Mn₂GaAlSn₂ (P4mm, no. 99) by SCAN → calculated electronic band gap 0.0 eV
Ga₈P₃As₅ (P2, no. 3) by DFT (PBEsol) → calculated electronic band gap 0.9 eV
cubic BaZrO₃ by GW (G0W0 from PBEsol) → calculated electronic band gap 4.7 eV; vs measured: band gap = 5.1 eV (powder, UV-vis diffuse reflectance)
CaGeSi (R3m, no. 160) by DFT (PBEsol) → calculated electronic band gap 0.0 eV
SnGeS4 (P-3m1) by rev-vdW-DF2 → calculated electronic band gap 0.5 eV
KNaMgF₄ (I4mm, no. 107), -3.6% equibiaxial strain in (001) by HSE06@PBE → calculated electronic band gap 8.6 eV
vacancy-ordered double perovskite K₂PtBr₆ by RPBE → calculated electronic band gap 1.2 eV
collapsed tetragonal LaFe₂As₂ (I4/mmm, no. 139) by DFT-LDA → calculated electronic band gap 0.0 eV; vs measured: band gap = 0 eV (ThCr2Si2 type, a metal, no gap)
W₂HfVS₈ (Pmm2, no. 25) by vdW-DF-cx → calculated electronic band gap 0.0 eV
BaSrTi₂O₆ (P4/mmm, no. 123) by RPBE+U → calculated electronic band gap 2.2 eV; vs measured: Ba0.5Sr0.5TiO3 (alloy, Pm-3m): optical gap = 3.96 eV (film)
Cs₂PbZnBr₆ (Pmm2, no. 25), at 3 GPa by HSE06@PBE → calculated electronic band gap 2.5 eV
Pt₂GeSi (Pmc2₁, no. 26), -2% equibiaxial strain in (001) by DFT (PBE) → calculated electronic band gap 0.0 eV
SnGeSe2 (Pmn21), +1.6% biaxial strain in the (010) plane by hybrid DFT (HSE06) → calculated electronic band gap 1.1 eV
zinc-blende GaSb (F-43m, no. 216) by PBE0 → calculated electronic band gap 1.6 eV; vs measured: band gap = 0.81 eV (zinc blende, 0 K, low-temperature photoluminescence)
K2Sb2Al2O7 (P-3m1) by r2SCAN+D3(BJ)-ATM → calculated electronic band gap 3.8 eV
InAlO₃ (R32, no. 155), -3.6% equibiaxial strain in (10-10) by DFT (PBE) → calculated electronic band gap 2.5 eV
Al₃B₄N₇ (Cm, no. 8), at 6 GPa by DFT-LDA → calculated electronic band gap 2.3 eV
YGa2AlN4 (Pm) by DFT (PBEsol) → calculated electronic band gap 1.7 eV
CdHgZn₂Se₄ (P3m1, no. 156), +3% equibiaxial strain in (0001) by DFT-LDA → calculated electronic band gap 0.0 eV
Pb2ZrTiO6 (Pmm2) by GW (G0W0 from PBE) (remark: doubtful: the step to a band edge, which was taken from another method's bands, may not hold here) → calculated electronic band gap 3.7 eV
PtMnSb (F-43m, no. 216) by DFT (PBEsol) → calculated electronic band gap 0.0 eV
B₂AsSb (P3m1, no. 156), biaxially strained by -2.4% in the (0001) plane, cell otherwise fixed by GW (G0W0 from PBEsol) → calculated electronic band gap 1.1 eV
monoclinic HfO₂ (P2₁/c, no. 14) by HSE06@PBE → calculated electronic band gap 5.8 eV; vs measured: band gap = 5.8 eV (monoclinic)
β-GaS (P63/mmc), started as P63/mmc by HSE06@PBE → calculated electronic band gap 2.2 eV; vs measured: band gap = 2.5 eV